[DFT-r2SCAN] cubic Rh₂Bi (Fm3̄m): bulk modulus B = 150 GPa
[r2SCAN+rVV10] monoclinic AlBO₃ (aluminum orthoborate) (C2/c): bulk modulus B = 270 GPa; vs experiment: AlBO3 (R-3c): bulk modulus = 207.2 GPa (synchrotron powder XRD in a diamond anvil cell at room temperature)